Computed values

Compound, Space group, Functional, Remark, Calculated band-gap energy [eV], lab value
half-Heusler LuNiBi, F-43m, HSE06 hybrid DFT, -, 0.2, -
Zn2Br3Cl, #25, HSE06 hybrid DFT, -, 4.3, -
CeAg8Se6, #148, HSE06 hybrid DFT, -, 1.3, -
Cs2Li2ZnF6, #166, HSE06 hybrid DFT, -, 7.8, -
ε-Au3In, -, HSE06 hybrid DFT, -, 0.0, -
Rb2Cd3ScF12, #166, HSE06 hybrid DFT, -, 0.0, -
AgBiIn4Se8, #160, HSE06 hybrid DFT, -, 0.2, -
Sr2HfCl8, #12, HSE06 hybrid DFT, -, 5.1, -
H5IO6, #14, HSE06 hybrid DFT, -, 4.7, -
Nd2Co2Al, #71, r2SCAN meta-GGA, 4f levels left out, 0.0, -
Ba5GaBr5, #12, r2SCAN+rVV10, -, 0.0, -
NaAcI4, #12, HSE06 hybrid DFT, -, 3.4, -
Mg3IrCu, #63, r2SCAN meta-GGA, -, 0.0, -
Na3Ce2AcTe6, #12, HSE06 hybrid DFT, -, 2.1, -
Sc3MgNi4, R-3m, r2SCAN meta-GGA, -, 0.0, -
Rb3Ca2USe6, #12, HSE06 hybrid DFT, -, 2.4, -
In5AlCl8, F-43m, HSE06 hybrid DFT, -, 3.8, -
La2Ru2Sn, C2/c, r2SCAN meta-GGA, -, 0.0, -
Tl3Cr2PuSe6, #12, HSE06 hybrid DFT, -, 0.0, -
CsNa2PuCl6, R3, HSE06 hybrid DFT, -, 3.7, -
Mg2NbB6, #191, r2SCAN meta-GGA, -, 0.0, -
C15H14N2O3, #15, HSE06 hybrid DFT, -, 3.8, -
Th2Os2Ge2C, #12, HSE06 hybrid DFT, -, 0.0, -
beta-U3O8, -, HSE06 hybrid DFT, -, 3.0, "U3O8 (Amm2): band gap 1.89 eV (film, UV-vis spectroscopy)"
Ca2CoFeO6, #2, HSE06 hybrid DFT, -, 0.2, -
CoTi2S4, #227, r2SCAN meta-GGA, -, 0.0, -
Li5WBr8, #65, HSE06 hybrid DFT, -, 3.4, -
YCrSnO6, Cc, HSE06 hybrid DFT, -, 1.7, -
C20H14Te2, C2/c, r2SCAN+rVV10, -, 2.6, -
Lu2ZnO4, #12, HSE06 hybrid DFT, -, 4.4, -
Fr2KTlBr6, Fm-3m, HSE06 hybrid DFT, -, 2.6, -
FeCr2SeS3, #8, HSE06 hybrid DFT, -, 1.3, -